First-principles data

trigonal In₄Se₃S [No. 156] by PBE+D3(BJ) → lattice constant a 4.000 Å, lattice constant c 16.42 Å, density 5.314 g/cm³, mean distance to the nearest neighbour 2.630 Å
trigonal MnAs₂O₆ [No. 162] by GGA-PBE → lattice constant a 4.885 Å, lattice constant c 4.737 Å, density 5.102 g/cm³, mean distance to the nearest neighbour 1.908 Å, shortest distance from As to its first shell of neighbours 1.868 Å, longest distance from As to its first shell of neighbours 1.868 Å [experiment: a = 4.796, c = 4.692 Å (neutron powder diffraction)]
CrB-type CaSi [No. 63] by GGA-PBE → lattice constant a 4.538 Å, lattice constant b 10.76 Å, lattice constant c 3.899 Å, density 2.377 g/cm³, mean distance to the nearest neighbour 2.768 Å [experiment: a = 4.59, b = 10.795, c = 3.91 Å (diffraction, on the paper's own axes), density 2.32 g/cm³ (orthorhombic)]
Ba2TaSnO6 [P4/mmm], +3.6% biaxial strain in the (001) plane by GGA-PBEsol → lattice constant a 4.298 Å, lattice constant c 8.259 Å, density 7.297 g/cm³, mean distance to the nearest neighbour 2.243 Å, shortest distance from Ta to its first shell of neighbours 1.929 Å, longest distance from Ta to its first shell of neighbours 2.149 Å
tetragonal rutile SnO₂, under uniaxial strain of -0.75% in the [001] direction by GGA-PBE → lattice constant a 4.845 Å, lattice constant c 3.218 Å, density 6.625 g/cm³, mean distance to the nearest neighbour 2.086 Å, shortest distance from O to its first shell of neighbours 2.086 Å, longest distance from O to its first shell of neighbours 2.099 Å [experiment: unstrained SnO2 (cassiterite, P42/mnm): a = 4.718, c = 3.161 Å; unstrained SnO2 (tetragonal, P42/mnm): density 7 g/cm³]
rhombohedral Bi₂LiKO₆ [No. 155], at 9 GPa by GGA-PBEsol → lattice constant a 5.611 Å, lattice constant c 13.86 Å, density 7.382 g/cm³, mean distance to the nearest neighbour 2.087 Å, shortest distance from K to its first shell of neighbours 2.397 Å, longest distance from K to its first shell of neighbours 2.397 Å
monoclinic Na₂Sb₂TeSe₃ [No. 6], (001) in-plane biaxial strain of -1% by GGA-PBEsol → lattice constant a 7.122 Å, lattice constant b 4.118 Å, lattice constant c 7.583 Å, density 5.143 g/cm³, mean distance to the nearest neighbour 2.896 Å, shortest distance from Na to its first shell of neighbours 2.923 Å
In2AlAs3 [P3m1], -2% uniaxial strain along [1-100] by GGA-PBEsol → lattice constant a 4.149 Å, lattice constant c 10.33 Å, density 5.118 g/cm³, mean distance to the nearest neighbour 2.529 Å, shortest distance from In to its first shell of neighbours 2.588 Å, longest distance from In to its first shell of neighbours 2.636 Å
zinc-blende CdTe [F-43m] by GGA-PBE → lattice constant a 6.595 Å, density 5.557 g/cm³, mean distance to the nearest neighbour 2.856 Å, shortest distance from Te to its first shell of neighbours 2.856 Å, longest distance from Te to its first shell of neighbours 2.856 Å [experiment: a = 6.481 Å (zincblende, 298 K), density 5.849 g/cm³]
monoclinic Pd₉Gd₂Ge₃ [No. 15] by PBE+U → lattice constant a 13.54 Å, lattice constant b 7.797 Å, lattice constant c 10.14 Å, β of the conventional cell 116.3 °
CrSSe [P3m1], -3% biaxial strain in the (0001) plane by rev-vdW-DF2 → lattice constant a 3.280 Å, lattice constant c 5.759 Å, density 5.045 g/cm³, mean distance to the nearest neighbour 2.359 Å, shortest distance from Se to its first shell of neighbours 2.492 Å, longest distance from Se to its first shell of neighbours 2.492 Å
hexagonal AgBSi [No. 194], at 2.5 GPa by GGA-PBEsol → lattice constant a 3.415 Å, lattice constant c 7.990 Å, density 6.042 g/cm³, mean distance to the nearest neighbour 2.250 Å, shortest distance from Si to its first shell of neighbours 1.971 Å, longest distance from Si to its first shell of neighbours 1.971 Å